First-principles data

We ran HSE06 hybrid DFT on trigonal SrGeTeO6 [P312] and found that its volume is 13 Å³/atom. Measurements on it find a volume of 13.34 Å³/atom (diffraction).
When tetragonal barium tin phosphide (BaSn2P2) [P42mc] is calculated with r2SCAN meta-GGA, the volume is 30 Å³/atom.
When tetragonal lithium magnesium hydride (Li2MgH4) [I4/mmm] is calculated with r2SCAN meta-GGA, the volume is 9 Å³/atom.
When tetragonal intermetallic Ca3Cd2 [P4/mbm] is calculated with DFT (PBE), the volume is 32 Å³/atom.
When SrMg4Se5 [Imm2] is calculated with r2SCAN meta-GGA, the volume is 28 Å³/atom.
We ran r2SCAN meta-GGA on tetragonal sodium aluminum silicide (Na2AlSi) [P4/nmm] and found that its volume is 25 Å³/atom.
We ran vdW-DF3-opt2 on orthorhombic potassium sodium gallium phosphide (K2NaGaP2) [Ibam] and found that its volume is 25 Å³/atom. As measured, K2NaGaP2 (Ibam) has a volume of 25.56 Å³/atom (diffraction).
We ran r2SCAN+rVV10 on hexagonal lutetium rhodium boride (LuRh3B2) [P6/mmm] (no spin) and found that its volume is 13 Å³/atom.
We ran r2SCAN meta-GGA on SrSn3S4 [R3m] and found that its volume is 27 Å³/atom.
We ran r2SCAN meta-GGA on orthorhombic SeO2 [P212121] and found that its volume is 15 Å³/atom. When SeO2 (P42/mbc) is measured, the volume is 14.58 Å³/atom (139 K, diffraction).
We ran r2SCAN meta-GGA on hexagonal intermetallic HfAuSn [P63mc] and found that its volume is 21 Å³/atom.
When hexagonal intermetallic SrPd3Tl2 [P6mm] is calculated with r2SCAN meta-GGA, the volume is 22 Å³/atom.